r²SCAN predicts that Ba1 Ca1 Si1 (space group Pnma) (remark: without LO-TO splitting) has a highest-frequency Γ mode without LO–TO splitting of 229 cm^-1.

r²SCAN predicts that Li1 Pb3 (space group Pm$\bar{3}$m) has a V/N of 27.9 Å³ per atom.

r²SCAN gives Cd(HCO2)2 (space group Imm2) a ΔE$_{f}$ of -0.97 eV/atom.

r²SCAN predicts that Li1 S2 Sb1 (space group C2/c) (remark: without LO-TO splitting) has a highest-frequency Γ mode without LO–TO splitting of 299 cm^-1.

r2SCAN+rVV10 gives BeSn(PO4)2 (space group P-4) a frequency of the lowest Γ-point optical mode of 40 cm^-1 and a highest Γ-point phonon frequency including LO–TO splitting of 1240 cm^-1.

As measured, HfAl3 (I4/mmm) has a formation enthalpy of -148 kJ/mol, or -0.384 eV per atom (give or take 0.021, at 300 K, by direct drop calorimetry). r²SCAN gives D023 HfAl$_{3}$ (space group I4/mmm) a ΔE$_{f}$ of -0.44 eV/atom.

r2SCAN+rVV10 predicts that H2 N1 Sb1 Se1 (space group Immm) has a calculated density of 4.38 g cm⁻³, a decomposition energy (negative if stable) of 99 meV/atom and a cohesive energy (E$_{coh}$) of 3.18 eV/atom.

r2SCAN, at 300 K with vibrations gives Ag1 F5 Li4 (space group C2/m) a V(300 K) from r2SCAN with phonon contributions of 10.15 Å³ per atom.

r2SCAN+rVV10 predicts that Au1 K2 Sb1 (space group Cmcm) has a frequency of the lowest Γ-point optical mode of 36 cm^-1 and a highest Γ-point phonon frequency including LO–TO splitting of 191 cm^-1.

r2SCAN+rVV10 gives Pr1 Rh1 Sn1 (space group P$\bar{6}$2m) an ω$_{p}$,max of 3.31 eV and a plasma frequency anisotropy ω$_{p}$,max/ω$_{p}$,mid of 1.3.

GGA-PBEsol gives As1 Ba1 Cu2 Ge1 (space group I4mm) a ρ$_{ph}$(300 K) along the most conductive axis of 32.43 μΩ-cm, a ratio of the largest to the smallest principal resistivity of 1.14, a ρ$_{ph}$(77 K) from Ziman's resistivity formula of 6.92 μΩ-cm, a phonon-limited temperature coefficient of resistivity α (300 K) of 0.35 % per K, a Drude relaxation time at 300 K of 8.1 fs and a DFT-PBEsol intraband plasma frequency of 4.23 eV.

PBEsol, at 300 K with vibrations predicts that Nb1 Sn1 Ta1 (space group Cmcm) has a vibrationally corrected PBEsol equilibrium volume at 300 K of 18.79 Å³ per atom.